DFT results

Task: estimate the r²SCAN result for trigonal barium zincate in No. 152.
Answer: volume 17 Å³ per atom
In the lab, BaZnO2 (P3121) shows a volume of 17.00 Å³/atom (diffraction).